Computed values

Li2MgVH6 (R3) / r²SCAN / net moment: 0.30 μB per atom
SnNb3S6 (P6322, no. 182) / PBE / shear modulus: 41 GPa / Young's modulus: 100 GPa
TaNiPt (Pbcm, no. 57), temperature: 1600 / PET-MAD / difference between the largest and the smallest expansion along the cell's axes, from 300 K to 1600 K, in dynamics under a universal potential: 2.9 10⁻⁶/K
Cd(VO)2(PO4)2 (Fdd2, no. 43) / r2SCAN+U / volume: 10.9 Å³ per atom [observed: volume 10.93 Å³/atom (diffraction)]
Hg10Te9 (R3m) / r²SCAN / net moment: 0.00 μB per atom
Tl2SiAs2 (Ibam, no. 72) / r2SCAN+rVV10 / calculated band gap: 0.00 eV
calcium hafnate (R-3, no. 148) / HSE06 / calculated band gap: 6.68 eV
CsFeSe2 (Ima2, no. 46) / r²SCAN / volume: 32.3 Å³ per atom
eitelite Na2Mg(CO3)2 / r²SCAN / density: 2.77 g/cm³ / energy above competing phases: -10 meV/atom / cohesive energy: 5.32 eV/atom [observed: density 2.729 g/cm³ (288 K)]
MnFe5Pt2 (P-4m2, no. 115) / r²SCAN / density: 11.27 g/cm³ / energy above competing phases: 107 meV/atom / cohesive energy: 4.94 eV/atom / states at Fermi level: 0.47 per eV per atom
Tl2CdF4 (Pbam) / r²SCAN / volume: 18.7 Å³ per atom
MgBe2P2 (P-3m1, no. 164) / r²SCAN / volume: 14.3 Å³ per atom
SrPtCd2 (Cmcm) / r²SCAN / density: 8.77 g/cm³ / energy above competing phases: -15 meV/atom / cohesive energy: 3.01 eV/atom / states at Fermi level: 0.50 per eV per atom
Fe2TcO3Cl4 (Immm, no. 71) / r2SCAN+U+rVV10 (remark: the magnetic order is undecided) / net moment: 0.06 μB per atom
MgPt3S4 (Pm-3n), no spin / r²SCAN / volume: 17.7 Å³ per atom
LaRh2Ga3 (P6/mmm, no. 191) / PBE / energy of formation: -0.73 eV per atom
TlHgO (C2/m) / r2SCAN+rVV10 / density: 10.12 g/cm³ / cohesive energy: 2.48 eV/atom
Ag2HgS2 (C2/m, no. 12) / r2SCAN+D4 / lowest optical vibration at Γ: 32 cm⁻¹ / highest vibration at Γ, without the longitudinal shift: 341 cm⁻¹
RaCeO3 (R-3c, no. 167) / r²SCAN / volume: 17.8 Å³ per atom
NiFeOF3 (Pmn21) / r2SCAN+rVV10 / largest atomic moment: 3.69 μB / magnetisation: 0.00 T / lead of parallel spins over the best other order: -191 meV per magnetic atom
CoNiSn (P63/mmc) / r2SCAN+rVV10 / largest atomic moment: 1.24 μB / lead of parallel spins over the best other order: -17.6 meV per magnetic atom
Cs2NbVBr6 (Pmma, no. 51) / r2SCAN+U+rVV10 / energy of formation: -1.51 eV per atom
nickel orthoborate (Pnnm, no. 58) / r2SCAN+U / shear modulus: 83 GPa / Young's modulus: 213 GPa
BaNi2Si2O8 (P-1, no. 2) / r2SCAN+U / density: 4.59 g/cm³ / energy above competing phases: 88 meV/atom
LuNi2Si2 (P4/nmm, no. 129), non-spin-polarized / r²SCAN / energy of formation: -0.84 eV per atom
Hf2Si2AsTe (P4/nmm, no. 129), non-spin-polarized / r²SCAN / density: 8.91 g/cm³ / cohesive energy: 5.27 eV/atom / states at Fermi level: 0.297 per eV per atom
Ba3NbVO8 (R3m, no. 160) / r²SCAN / net moment: 0.00 μB per atom
bismuth pentafluoride (I4/m, no. 87) / r2SCAN+D4 / density: 5.81 g/cm³ [observed: density 5.55 g/cm³ (298 K)]
Cs2CrZrN4 (I-4, no. 82) / PBE / energy of formation: -0.66 eV per atom
LuBiO3 (Pnma, no. 62) / r²SCAN / energy of formation: -2.54 eV per atom
NiAs-type RhBi (P63/mmc), (10-11) surface / r²SCAN / work function: 4.18 eV
BiCrOS2 (Pnma, no. 62) / PBE / energy of formation: -0.84 eV per atom